DFT results

- Hf2InB3 (P-3m1): a learned potential, on a structure that the potential relaxed and DFT didn't volume by a learned potential, on a structure that it relaxed and DFT didn't 12.94 Å³ per atom, formation energy by a learned potential, on a structure that it relaxed and DFT didn't -0.825 eV per atom, energy above rivals by a learned potential, on a structure that it relaxed and DFT didn't 47 meV per atom
- Lu2Co3Ru (P63/mmc), (10-10) surface: r2SCAN meta-GGA surface energy 1.68 J/m²
- MoCuSi2 (Cm): r2SCAN meta-GGA volume 12.9 Å³ per atom
- NbGa₂O₅ (P2₁/m): r2SCAN meta-GGA volume 11.7 Å³ per atom
- Ba₃SiS (Cmcm): r²SCAN+rVV10 net magnetic moment 0.00 μB per atom
- RuCu₅O₄ (P1̄): r2SCAN meta-GGA net magnetic moment 0.03 μB per atom
- MnFe6H (I4/mmm): r2SCAN meta-GGA net magnetic moment 2.38 μB per atom
- MnP-type iron arsenide, j: 1.2, double counting: fixed, bands: pbesol, kelvin: 600: PBEsol+DMFT at 600 K with J = 1.2 eV and a fixed double counting, paramagnetic paramagnet's gap by DMFT 0.0 eV, mass enhancement by DMFT 3.35, electronic heat capacity coefficient γ by DMFT, per formula unit 23.5 mJ/(mol K²), paramagnet's largest lasting local moment along one axis by DMFT 1.31 μB, largest instantaneous local moment along one axis by DMFT 2.17 μB [expt.: FeAs (Pnma): band gap = 0 eV (metallic, no gap)]
- Fe₄ScSi₂ (Pnnm): r2SCAN meta-GGA formation energy -0.39 eV per atom
- SnTl₂S₃ (Pnma): DD-RSH-CAM with spin-orbit coupling calculated band gap 1.64 eV [expt.: SnTl2S3 (C2/m): band gap = 1.44 eV (indirect)]
- NaSbO3 (Ima2): r2SCAN meta-GGA net magnetic moment 0.00 μB per atom
- Ir₂Mg₂SrBa₃O₁₂ (310) (Pn3̄m): r2SCAN meta-GGA (remark: may be polar) surface energy 1.35 J/m²
- MgMn2Rh2P4 (P21/m): r²SCAN+rVV10 density 5.79 g/cm³, energy above competing phases 104 meV/atom, cohesive energy 4.48 eV/atom, states at Fermi level 0.30 per eV per atom
- AlPd₂Sc (P6₃/mmc): r2SCAN meta-GGA volume 17.0 Å³ per atom
- ZrMn₃S₅ (P2/c): r²SCAN+rVV10 formation energy -1.32 eV per atom
- fluorite-type lanthanum dihydride: r2SCAN meta-GGA net magnetic moment 0.00 μB per atom
- TaGaCo₂S₆ (P3̄m1): r²SCAN+rVV10 volume 16.7 Å³ per atom
- Pt₅Ta₄Ge₅ (P2₁2₁2₁): r2SCAN meta-GGA volume 16.7 Å³ per atom
- CoCeB₄ (111) (Cmmm): r2SCAN meta-GGA work function 3.37 eV
- Ga₃Mn₄Ge (R3): r2SCAN meta-GGA net magnetic moment 0.00 μB per atom
- CoCd₂O₄ (Fddd): HSE06 hybrid DFT volume 13.4 Å³ per atom
- Ta2As3 (C2/m): r2SCAN meta-GGA bulk modulus 151 GPa
- Ruddlesden-Popper Sr3Mo2O7 (I4/mmm): r²SCAN+rVV10 largest atomic moment 0.81 μB, magnetisation 0.00 T, size of the spin polarisation at Fermi level 0.00 %, lead of parallel spins over the best other order -128 meV per magnetic atom
- Cu₃SrO₄ (Pm3̄n): r²SCAN+U net magnetic moment 0.00 μB per atom